Calculated properties

PET-OMat-S+D3(BJ) (machine-learned potential) predicts that Cs₂CdCl₂Br₂ (I4/mmm) has a lowest optical phonon at the zone centre (negative if imaginary) of 37.36 cm⁻¹.
hybrid DFT (HSE06) predicts that Zr₂Ir₃In₂ intermetallic (R3̄m) has a density of states within about 0.2 eV of the Fermi level of 0.211 states/eV per atom, a shear modulus (Hill average) of 63.65 GPa, a Young's modulus (Hill average) of 169.4 GPa, an elastic constant C11 of 277.1 GPa, an elastic constant C12 of 123.3 GPa and an elastic constant C13 of 111.1 GPa.
Measurements on PdSe2 (layered pentagonal, Pbca) find a band gap of 0.5 eV (optical transmission and reflection). hybrid DFT (HSE06) predicts that 1T-PdSe₂ has a calculated band gap of 0.00 eV.
hybrid DFT (HSE06) gives NaNCO (R3̄) a calculated band gap of 6.37 eV.
r²SCAN+SOC gives In₃GaP₄ (indium gallium phosphide) (P4̄m2) an energy of formation of -0.39 eV/atom.
Experimentally, unstrained LiO (P63/mmc) has a volume of 8.37 Å³/atom (diffraction). DFT (r2SCAN) predicts that Föppl-structure LiO (-1% uniaxial deformation along [112̄0]) has a volume of 7.9 Å³/atom.
vdW-DF-cx gives Nb4Se3S (P-6m2) (at 10 GPa) (remark: doubtful: the average over energy may be far from the value at the Fermi level itself, and can even change the other way) a density of states within about 0.2 eV of the Fermi level of 0.512 states/eV per atom.
DFT (r2SCAN) gives Mg2Cd3Se3Te2 (R3m) an energy of formation of -0.91 eV/atom.
DFT (PBEsol) gives Li2BaMg2Ga2 (R-3m) an elastic constant C33 of 65.72 GPa, an elastic constant C44 of 14.11 GPa, a Poisson's ratio (Hill average) of 0.265, a longitudinal speed of sound in a polycrystal of 4.014 km/s, a transverse speed of sound in a polycrystal of 2.271 km/s and an elastic Debye temperature of 262.2 K.
DFT (PBEsol) gives TiNbGaAl intermetallic (Pmmm) (+2% biaxial strain parallel to (100), zero out-of-plane strain) a lowest optical phonon at the zone centre (negative if imaginary) of 158.9 cm⁻¹.
Experimentally, unstrained NbCr2 (Fd-3m) has a volume of 14.13 Å³/atom (diffraction). DFT (PBEsol) predicts that cubic Laves phase NbCr₂ ((001) biaxial strain, ε = +1%) has a volume of 13.6 Å³/atom.
PET-MAD-S 1.6+D3(BJ) (machine-learned potential) predicts that Sc₂H₂FBr₃ (P3m1) has an elastic constant C44 of 9.84 GPa and a Poisson's ratio (Hill average) of 0.260.
MS1 gives AlBP2 (Pmc21) a volume of 15.9 Å³/atom.
vdW-DF3-opt1 gives Ca2MgGa3 (R-3m) a density of states within about 0.2 eV of the Fermi level of 0.464 states/eV per atom.
HISS+SOC gives Ag₂ZnSnS₄ (silver zinc tin sulfide) (Pc) ((001) biaxial strain, ε = +1.5%) a calculated smallest direct gap of 2.408 eV, an energy relative to the unstrained cell of 2.885 meV/atom and a mean in-plane stress, positive in tension of 1.338 GPa.
hybrid DFT (HSE06) gives Ga₄As₂BiP (I4̄) (+1.6% biaxial strain parallel to (110), zero out-of-plane strain) a calculated smallest direct gap of 0.403 eV.
As measured, ReO3 (Pm-3m) at ambient pressure has a band gap of 0 eV (metallic, no gap). DFT (r2SCAN) predicts that cubic ReO3 (Pm-3m) (at 12 GPa) has a calculated band gap of 0.00 eV.
In experiments on CoC2N2S2 (C2/m) at ambient pressure, the band gap is 3.2 eV (powder, diffuse reflectance). hybrid DFT (HSE06) predicts that CoC₂N₂S₂ (C2/m) (at a pressure of 2 GPa) has a calculated band gap of 2.61 eV.
DFT (PBEsol) gives AgCd₂InSe₄ (silver cadmium indium selenide) (I4̄2m) a shear modulus (Hill average) of 14.87 GPa, a Young's modulus (Hill average) of 40.80 GPa, an elastic constant C11 of 64.58 GPa, an elastic constant C12 of 47.54 GPa, an elastic constant C13 of 47.15 GPa and an elastic constant C33 of 63.85 GPa.
DFT (PBEsol) gives BaAg₂F₈ (barium silver fluoride) (I422) a hole mass (harmonic mean over directions) of 3.205 m_e.
DFT (r2SCAN) predicts that Sn₃PbS₈ (tin lead sulfide) (P422) has an energy of formation of -0.26 eV/atom.
DFT (r2SCAN) gives InAlPAs (P3m1) (+4.5% shear deformation between [11̄00] and [0001]) a mean distance to the nearest neighbour of 2.457 Å, a shortest distance from In to its first shell of neighbours of 2.522 Å and a longest distance from In to its first shell of neighbours of 2.645 Å.
DFT (PBEsol) predicts that SrLaLiSSe2 (Cmcm) has a volume of 25.0 Å³/atom.
TM predicts that RuRh3Sn8 (P422) (remark: doubtful) has an energy of mixing from RuSn2 and RhSn2 in the I4/mcm structure of -3.966 meV/atom.
SCAN predicts that SrPtSb (strontium platinum antimonide) (P6̄m2) has a density of states within about 0.2 eV of the Fermi level of 0.470 states/eV per atom and a mean Fermi velocity of 6.437 10⁵ m/s.
DFT (PBEsol) predicts that Ti2Ta5Mo (I4/mmm) has a density of states within about 0.2 eV of the Fermi level of 1.516 states/eV per atom, a shear modulus (Hill average) of 55.17 GPa, a Young's modulus (Hill average) of 150.9 GPa, an elastic constant C11 of 258.2 GPa, an elastic constant C12 of 150.4 GPa and an elastic constant C13 of 158.5 GPa.
hybrid DFT (HSE06) gives Sr2MnSnO6 (I4/m) (-2.4% biaxial strain in the (001) plane) a strain normal to the (001) plane of 1.911 %.
DFT (r2SCAN) predicts that Mg2SnGeN4 (Pc) has a volume of 12.8 Å³/atom.
DFT (r2SCAN) gives Zr₂AuAg intermetallic (Cmmm) (lattice parameters set to Zr₂AuZn values) a density of states within about 0.2 eV of the Fermi level of 0.886 states/eV per atom, a mean Fermi velocity of 5.459 10⁵ m/s, a Drude plasma energy (mean over directions) of 6.673 eV and a resistivity times mean free path, ρλ (mean over directions) of 6.994 10⁻¹⁶ Ω m².
WC gives MgTi2Mo (P4/mmm) a volume of 17.3 Å³/atom.
DFT (r2SCAN) predicts that BaSrZnGa (R3m) has a density of 4.008 g/cm³, a mean distance to the nearest neighbour of 2.988 Å, a lattice constant a of 4.465 Å, a lattice constant c of 25.92 Å and a mean distance from the Ga site to its 3 nearest neighbours of 2.578 Å.
DFT (PBEsol) gives BaMgAl₂Si (barium magnesium aluminum silicide) (Imm2) a volume of 23.0 Å³/atom.